SnPbS3 (No. 160) was studied in DFT-LDA, where its incompressibility equals 46 GPa.
NiCoF4 (No. 14) (uniaxial strain ∥ [010]: -2.25%, transverse dimensions constant) was studied in SevenNet-l3i5 (machine-learned potential), where its strain energy per atom equals 2.357 meV/atom and its stress along the uniaxial loading direction (positive for tension) equals -2.840 GPa.
Within GGA-PBE, a sheet of CuS is found to have a density of states N(E) averaged over approximately E_F ± 0.2 eV of 1.088 states/eV per atom.
Within GGA-PBEsol, 4H-silicon carbide (under an applied pressure of 4 GPa) is found to have an a of 3.060 Å, a lattice parameter c of 10.02 Å, a crystallographic density D_x of 3.280 g/cm^3, an average nearest-neighbor distance of 1.873 Å, a shortest C–neighbor distance in the first coordination shell of 1.872 Å and a first-shell C bond distance (max.) of 1.883 Å. Measurements on SiC (4H, P63mc) at ambient pressure find a = 3.08 Å (may contain about 1 at% Al, X-ray diffraction) and a density of 3.2 g/cm³.
ScCu4In3O8 (C2/m) (-0.8% biaxial strain in the (001) plane) was studied in GGA-PBEsol, where its computed minimum direct energy gap equals 0.727 eV.
Within HSE06@PBE, beta-quartz silicon dioxide (uniaxial strain ∥ [0001]: +2%, transverse dimensions constant) is found to have a computed minimum direct energy gap of 7.586 eV. In experiments on unstrained SiO2 (P42/mnm), the optical gap is 8.75 eV (single crystal, 290 K, optical absorption threshold).
Within GGA-PBEsol, AlBiO3 (No. 160) (under an applied pressure of 7.5 GPa) is found to have a conduction-band effective mass of 0.27 m₀.
MoTaS3Se (No. 156) was studied in DFT-LDA, where its density of states N(E) averaged over approximately E_F ± 0.2 eV equals 0.436 states/eV per atom.
Within GGA-PBEsol, ordered Na0.75Li0.25Br (No. 215) is found to have a static ε_r of 4.2.
Within r2SCAN meta-GGA, CaGeCrO4 (No. 62) is found to have a maximum atom-resolved spin moment of 3.710 μ_B.
Within r2SCAN meta-GGA, Al2GaSc3N6 (No. 38) (+2.4% biaxial strain parallel to (100), zero out-of-plane strain) is found to have a computed minimum direct energy gap of 1.801 eV.
Within PBE+D3(BJ), ordered MoSe1.5Te0.5 (No. 156) is found to have a wavenumber of the lowest-lying optical phonon at the Brillouin zone centre (negative if imaginary) of 31.11 1/cm.
Within GGA-PBEsol, WMoS6 (Amm2) is found to have a mean atomic volume of 29.5 Å3/atom.
Within GW (G0W0 from PBE), h-boron nitride (+2% strain applied along the [1-100] axis) is found to have a computed minimum direct energy gap of 5.013 eV. Experimentally, BN (hexagonal (layered), P63/mmc) has a smallest direct gap of 6.42 eV (film, 300 K, photocurrent excitation spectroscopy).
Within GGA-PBE, NiFeY6 (No. 26) is found to have a mean atomic volume of 26.0 Å3/atom.
Within revTPSS, RuNi (Pm-3m) is found to have a computed bandgap energy of 0.00 eV.
Within GGA-PBE, Rb6SbPTe8 (Amm2) is found to have a conduction-band effective mass of 0.71 m₀.
Within GGA-PBE, B1 cadmium(II) oxide (under an applied pressure of 6 GPa) (remark: doubtful) is found to have a density of states N(E) averaged over approximately E_F ± 0.2 eV of 0.039 states/eV per atom.
Within GGA-PBE, a 2D slab of tin(IV) sulfide is found to have an a of 3.694 Å, an average nearest-neighbor distance of 2.595 Å and a separation of the outermost nuclei along the surface normal of 2.956 Å.
Ag2YP2 (No. 139) was studied in GGA-PBE, where its computed bandgap energy equals 0.00 eV.
Within DFT-LDA, HfSSe (No. 156) is found to have a mean atomic volume of 21.8 Å3/atom.
niobium(V) oxide (No. 55) (biaxially strained by +1.5% in the (010) plane) was studied in GGA-PBE, where its first-shell Nb bond distance (max.) equals 2.101 Å.
Within GGA-PBEsol, CrNaK3Cl6 (No. 166) (under an applied pressure of 4 GPa) is found to have a magnetic moment of 0.36 μ_B/atom.
Within PET-MAD-S 1.6 (machine-learned potential), ordered W0.5Mo0.5C (No. 25) is found to have a formation enthalpy of -0.21 eV/atom.